Computed values

At the PBE level, aluminium nitride [F-43m] (remark: without LO-TO splitting) shows a highest zone-center phonon frequency of 636 cm-1. Experimentally, AlN (F-43m) has a highest zone-centre phonon of 646 cm⁻¹ (film, infrared spectroscopic ellipsometry).
At the HSE03 level, Mg<sub>2</sub>Cd<sub>4</sub>S<sub>5</sub>Te [P3m1] shows a calculated smallest direct gap of 1.034 eV.
According to PBE, Li2CdZnP2 [R3m] (-4.5% uniaxial strain along [1-100], other dimensions held) has a mean distance to the nearest neighbour of 2.481 Å, a shortest distance from Li to its first shell of neighbours of 2.459 Å and a longest distance from Li to its first shell of neighbours of 2.953 Å.
At the PBEsol level, WZrO4 [P4/mmm] shows a formation energy of -2.5 eV/atom.
According to PBE, potassium tetrafluorocobaltate(II) [Fmmm] has a volume of 16 Å³/atom.
According to r²SCAN, cobalt metal [I4/mmm] (remark: doubtful: it relaxed to a cell whose proportions differ from the given one's by over 8%) has a net magnetic moment of 2.0 μB/atom. When Co (hcp, P63/mmc) is measured, the saturation moment per atom is 1.71 μB.
According to PBE+SOC, ordered Sn<sub>0.375</sub>Si<sub>0.125</sub>Ge<sub>0.5</sub> [Amm2] (uniaxial [001] strain of +1.6%, laterally clamped) has a density of states within about 0.2 eV of the Fermi level of 0.097 states/eV per atom.
At the PBE level, ordered SnSe<sub>0.75</sub>S<sub>0.25</sub> [Pm-3m] ((111) plane strained biaxially by +3.6%) shows a volume of 28 Å³/atom.
At the r²SCAN level, InLuO3 [R32] (remark: doubtful) shows a hole mass (harmonic mean over directions) of 1.808 m_e.
At the MACE-MPA-0 (machine-learned potential) level, SnTiCu<sub>2</sub>O<sub>6</sub> [R3] (remark: without LO-TO splitting) shows a highest zone-center phonon frequency of 618 cm-1.
At the WC level, CdCaPF [P4/nmm] shows a shear modulus (Hill average) of 30.31 GPa, a Young's modulus (Hill average) of 78.81 GPa, an elastic constant C11 of 136.3 GPa, an elastic constant C12 of 29.87 GPa and an elastic constant C13 of 44.25 GPa.
According to PBE, PtVTe<sub>4</sub> [P2/m] has a net magnetic moment of 0.3 μB/atom.
According to r2SCAN+rVV10, CdB<sub>4</sub>Si [Pmmm] has a calculated band gap of 0.0 eV.
At the PBEsol level, MoReO<sub>6</sub> [Pmm2] shows a volume of 14 Å³/atom.
According to PBE+D3, SbPF<sub>10</sub> [P-1] (remark: doubtful: it includes the strain energy of another functional's geometry) has a formation energy of -2.3 eV/atom.
According to LDA, cubic titanium(IV) oxide [Fm-3m] has a mean electron effective mass of 0.63 m_e. Measurements on TiO2 (anatase, I41/amd) find an electron mass of 1 m_e (smallest effective mass, slightly oxygen-deficient).
According to rigid-ion Morse (force field), zinc monoxide [F-43m] has a shear modulus (Hill average) of 37.99 GPa, a Young's modulus (Hill average) of 105.2 GPa, an elastic constant C11 of 171.8 GPa, an elastic constant C12 of 141.4 GPa, an elastic constant C44 of 68.87 GPa and a Poisson's ratio (Hill average) of 0.384. When ZnO (P63mc) is measured, the Young's modulus is 127 GPa (ceramic, 298 K, extrapolated to zero porosity) and the Poisson's ratio is 0.34. When ZnO (zincite, P63mc) is measured, the shear modulus is 44.2 GPa (polycrystal, 298 K, 99% dense, ultrasonic interferometry).
According to WC, B2 CoHf (remark: not the ground state) has a density of states within about 0.2 eV of the Fermi level of 1.064 states/eV per atom, a mean Fermi velocity of 3.845 10⁵ m/s, a spin polarisation near the Fermi level of -14.02 % and a largest spin moment on one atom of 0.490 μB.
At the HSE06@PBE level, lead zirconium oxide [Amm2] (+3% biaxial strain in (100), no Poisson relaxation) shows a calculated band gap of 3.7 eV.
At the PBE+D3(BJ) level, PtHfS<sub>2</sub>Se<sub>2</sub> [P3m1] (uniaxially strained by +2% along [1-100]) shows an energy relative to the unstrained cell of 3.369 meV/atom and a uniaxial stress, positive in tension of 2.540 GPa.
According to PET-MAD-S 1.6 (machine-learned potential), WVTi<sub>2</sub>Si<sub>8</sub> [C222] has a formation energy of -0.4 eV/atom.
At the rev-vdW-DF2 level, PtTiS<sub>2</sub>Se<sub>2</sub> [P-3m1] (+3% biaxial strain in (0001), no Poisson relaxation) shows an energy relative to the unstrained cell of 17.43 meV/atom and a mean in-plane stress, positive in tension of 4.510 GPa.
At the PET-OMat-S (machine-learned potential) level, Sr<sub>6</sub>N<sub>2</sub>PSb [P4/mmm] shows a formation energy of -0.9 eV/atom.
According to PBE, Pb2ZrHfO6 [P4/mmm] (on the lattice of Pb2ZrTiO6) has a mean distance to the nearest neighbour of 2.202 Å and a mean distance from the Hf site to its 6 nearest neighbours of 2.035 Å.